Computed values

Calculations on Pt4Os (R-3m, #166) with r2SCAN meta-GGA yield a DOS within ~0.2 eV of EF of 1.141 states/eV per atom.
With SevenNet-l3i5 (machine-learned potential), we obtain for Co3Cu2 (C2/m) (remark: without LO-TO splitting) a highest optical phonon frequency at Γ of 266 cm-1.
Calculations on a two-dimensional crystal of ZrTaS4 (P2/m, #10) (N = 4 layers) with PBE+D3(BJ) yield a DOS within ~0.2 eV of EF of 0.367 states/eV per atom.
Calculations on GeSb2SeTe3 (R3m, #160) with r2SCAN+rVV10 (remark: doubtful) yield an average electron effective mass of 0.15 m0.
Calculations on PbGeSi6C6Sn2 (Pm) with rVV10 yield a lattice parameter along the a axis of 5.395 Å, a cell length b of 3.258 Å, a unit cell dimension c of 14.67 Å, a theoretical density of 4.881 g cm⁻³, an average nearest-neighbour interatomic distance of 2.028 Å and an angle between the a and c axes of the conventional cell of 90.69 deg.
Calculations on ordered ReMoS2.5Se1.5 (Pm, #6) with PBE+D3(BJ) yield a theoretical density of 7.440 g cm⁻³, an average nearest-neighbour interatomic distance of 2.419 Å, a lattice parameter along the a axis of 5.493 Å, a cell length b of 3.154 Å, a unit cell dimension c of 12.38 Å and an angle between the a and c axes of the conventional cell of 90.27 deg.
Calculations on a two-dimensional crystal of BiSbI2Br4 with DFT (PBEsol) (remark: doubtful: the cell and its end members may not have kept one structure) yield a ΔE_mix vs. isostructural 2D BiSbI6 and 2D BiSbBr6 of 1.829 meV atom⁻¹.
Calculations on the (100) surface of Ti3MoN2 (Imm2) (8.3 Å film) with DFT (PBE) yield a DOS within ~0.2 eV of EF of 0.766 states/eV per atom.
With DFT-LDA, we obtain for ZnSiN2 (P3m1, #156) a lattice parameter along the a axis of 3.024 Å and a unit cell dimension c of 5.161 Å.
Calculations on the ordered Mg0.5Zn0.5O (11-20) surface (P3m1, #156) (9.8 Å thick film) with HSE06@PBE yield a calculated min. direct gap of 3.861 eV. When Mg0.5Zn0.5O (alloy, P63mc) is measured, the band gap is 4.5 eV (film).
Calculations on ordered Si0.5Ge0.2Sn0.3 (Cm, #8) with RPBE yield a cell volume per atom of 26 A^3/atom.
Calculations on ordered Sc0.8In0.2N (C2/m, #12) with r2SCAN meta-GGA yield a directionally averaged hole effective mass (harmonic mean) of 0.546 m0.
Calculations on Na replacing Zr (site 2 of 2) in Ta2Zr3C5 (C2/m, #12) (1 of 9 replaced) with DFT (PBE) (remark: doubtful) yield a ΔE_sub of 4.6 eV.
With LAK, we obtain for Zr2Hf5N7 (Immm, #71) a DOS within ~0.4 eV of EF of 0.290 states/eV per atom.
With HSE06@PBE, we obtain for rhombohedral GeSe (R3m, #160) a calculated band gap of 0.6 eV. When GeSe (orthorhombic, Pnma) is measured, the band gap is 1.14 eV (single crystal).
Calculations on a neutral In antisite on the As site (next to 1 Al and 3 In) in ordered In0.75Al0.25P0.5As0.5 (R3m, #160) (cell size N_atoms = 32) with DFT (PBE) yield a calculated HOMO-LUMO gap of 0.000 eV.
With revPBE+D3(BJ), we obtain for neutral Li in an interstitial position in ordered K0.5Na0.5BrF4 (I422, #97) (cell size N_atoms = 24) a calculated widest gap in the density of states around EF of 1.105 eV and a calculated HOMO-LUMO gap of 1.006 eV.
Calculations on the GeSc2SeTe3 (100) surface (Imm2, #44) (8.6 Å thick film) with DFT (PBEsol) yield a VBM depth below vacuum of 4.6 eV.
Calculations on the ordered Cd0.2Zn0.8Se (100) surface (I-4m2, #119) (8.1 Å thick film) with vdW-DF-cx yield an electron affinity of 3.7 eV.
Calculations on the ordered Si0.5Ge0.5 (100) surface (Pmna, #53) (film thickness: 7.9 Å, termination: H) with DFT (PBE) yield a VBM depth below vacuum of 4.6 eV.
Calculations on FeAl2F9 (P-3m1) with PBE+U yield a largest local spin magnetic moment μ_spin of 4.377 Bohr magnetons.
With DFT (PBE), we obtain for a neutral Sb antisite on the Bi site (site 1 of 3) in a sheet of Bi3SbTe6 (cell size N_atoms = 20) a vertical distance between the top and bottom atoms of 7.497 Å, an average outward relaxation of the first-neighbor shell around the defect of -0.056 Å and a max. displacement of host atoms of 0.081 Å.
Calculations on Ge replacing Al (site 3 of 3) in Al3Tl3Se5Te (Cm, #8) (1 of 9 replaced) with PET-OMat-S+D3(BJ) (machine-learned potential) yield a ΔE_sub of 1.1 eV.
Calculations on Sn replacing Si in SiMoN2 (P3m1, #156) (11.1% Sn doping) with DFT (PBE) yield a DOS within ~0.4 eV of EF of 0.149 states/eV per atom.